First-principles data

PET-MAD-S 1.6 (machine-learned potential) predicts that Cs3NaTe in Pm-3m has a formation energy of -0.6 eV/atom.

MACE-MPA-0 (machine-learned potential) gives As2CsMg4P in P4/mmm (+2% (100) biaxial strain, out-of-plane dimension fixed) (remark: without LO-TO splitting) a highest zone-center phonon of 278 cm-1.

r2SCAN meta-GGA predicts that AlAs in P42/mnm has a volume of 24 Å³/atom. When AlAs (F-43m) is measured, the volume is 22.67 Å³/atom (diffraction).

DFT (PBEsol) predicts that Cu6In3Nb2Ta in Cmmm has an elastic Debye temperature of 325.0 K.

MS2 predicts that CdMg2Cu2 in I4/mmm (remark: doubtful) has a density of states within about 0.2 eV of the Fermi level of 0.322 states/eV per atom.

r2SCAN+D3(BJ) predicts that Hf2Se4Te2V in P3m1 has a formation energy of -1.1 eV/atom.

LAK gives GaGeTi4 in P-6m2 (remark: doubtful: it includes the strain energy of another functional's geometry) a formation energy of -0.5 eV/atom.

r2SCAN meta-GGA gives Al4InN2P3 in R3m a lowest optical phonon at the zone centre (negative if imaginary) of 60.79 cm⁻¹.